Computed values

- MgCd2As6O18 [R-3m]: r2SCAN+rVV10 cell volume per atom 10.6 Å³/atom
- MgMo2O7 [P21/c]: r2SCAN meta-GGA cell volume per atom 15.8 Å³/atom; vs observed: volume 15.68 Å³/atom (diffraction)
- GaCr2RhO6 [C2/c]: HSE06 hybrid DFT heat of formation -1.87 eV/atom
- Na3HI2 [Pnma]: r2SCAN+rVV10 bulk modulus K 18 GPa
- Rb3Li2CuZn3TeS5 [Imm2]: r2SCAN+rVV10 crystal density 4.08 g/cc, atomization energy per atom 3.32 eV/atom
- ordered Sr0.5Ca1.5Sn0.5Si0.5 (0001) surface [R-3m]: the study of adsorption in HSE06+D4 (starting from r2SCAN's structures) HSE06+D4 adsorption energy of oxygen -0.21 eV, HSE06+D4 adsorption energy of sulfur -1.88 eV, ΔE_O* − ΔE_S* at the HSE06-D4 level 1.67 eV
- tetragonal calcium titanate: HSE06 hybrid DFT calculated E_g^dir 3.86 eV; vs observed: CaTiO3 (orthorhombic perovskite, Pnma): smallest direct gap 3.5 eV (Gamma-Gamma, approximate)
- La4Y26HgN30 [P4/mmm]: r2SCAN meta-GGA calculated E_g 0.00 eV
- NaZr6Ta3Nb6N12S6 [P-62m]: r2SCAN meta-GGA heat of formation -1.49 eV/atom
- lead pyrotantalate (Pb2Ta2O7) [C2]: HSE06 hybrid DFT calculated E_g^dir 3.97 eV
- TaGa [Cmcm]: r2SCAN meta-GGA bulk modulus K 184 GPa
- ScInSe2 [R-3m]: r2SCAN+rVV10 crystal density 5.27 g/cc, signed distance to the hull of all other phases (positive above) 36 meV atom⁻¹, atomization energy per atom 4.43 eV/atom
- silicon carbide (SiC) [P2_1]: r2SCANh magnetic moment per atom 0.00 μ_B/atom
- TmTi31C32 [Cm]: r2SCAN meta-GGA G 177 GPa, E 426 GPa
- Ag3Ga2(AsO4)3 [Ia-3d]: r2SCAN meta-GGA magnetic moment per atom 0.00 μ_B/atom
- Tl4CaU3O12 [Im-3m]: r2SCAN meta-GGA heat of formation -2.63 eV/atom
- Cs2AuTl2In4 [I4/mmm]: r2SCAN+rVV10 crystal density 7.54 g/cc, signed distance to the hull of all other phases (positive above) 34 meV atom⁻¹, atomization energy per atom 2.53 eV/atom, DOS at E_F 0.39 per eV per atom
- MgCdSi2As4 [I-4]: G0W0 with spin-orbit coupling calculated E_g 2.05 eV
- Ba2HfO4 [I4/mmm]: r2SCAN meta-GGA G 62 GPa, E 159 GPa
- Mn2Cr5SbO12 [P-3m1]: r2SCAN meta-GGA cell volume per atom 10.8 Å³/atom
- Bi2W2O9 [Pbcn]: HSE06 hybrid DFT calculated E_g^dir 3.80 eV, calculated E_g (with SOC) 3.68 eV, crystal density 8.62 g/cc, signed distance to the hull of all other phases (positive above) -1 meV atom⁻¹; vs observed: Bi2W2O9 (aurivillius-like): band gap 3.0 eV
- η-Zr4Ru2N: r2SCAN meta-GGA cell volume per atom 16.9 Å³/atom
- Zr3TiWMnGe3 [Immm]: r2SCAN meta-GGA bulk modulus K 138 GPa
- Ga7BN8 [Cm]: r2SCAN meta-GGA G 123 GPa, E 309 GPa
- CuTi8Sn7F48 [P4/mmm]: r2SCAN meta-GGA cell volume per atom 18.8 Å³/atom
- W2As3 [C2/m]: r2SCAN meta-GGA G 85 GPa, E 214 GPa
- KPt3In5Ga [Pmmn]: r2SCAN+rVV10 magnetic moment per atom 0.00 μ_B/atom
- Ce4Ni3N7 [Immm], (112) surface, no spin: r2SCAN+rVV10 surface formation energy 1.76 J m-2
- ScW2Mo (110) surface [F-43m]: r2SCAN meta-GGA surface formation energy 2.37 J m-2
- Y2AlSi2 [Immm]: r2SCAN meta-GGA G 63 GPa, E 155 GPa
- Ga7Se10 [R32]: r2SCAN+rVV10 crystal density 4.97 g/cc, signed distance to the hull of all other phases (positive above) 2 meV atom⁻¹, atomization energy per atom 3.51 eV/atom
- AuIn3P2Te2 [P-4m2]: r2SCAN+rVV10 heat of formation -0.27 eV/atom